First-principles data

## orthorhombic NiCoRu2 (Pmmm)
WC results
electronic DOS in a window of about ±0.2 eV centered on the Fermi energy: 1.306 states/eV per atom
average electron speed at the Fermi level: 3.370 10⁵ m/s
spin polarization ratio near the Fermi energy: -5.23 %
largest local magnetic moment (spin contribution): 1.014 Bohr magnetons

## hexagonal Li3Sb (P63/mmc)
GW (G0W0@PBEsol) results
calculated minimum direct band gap: 2.542 eV
measured: Li3Sb (Fm-3m): smallest direct gap = 3.1 eV (film, optical)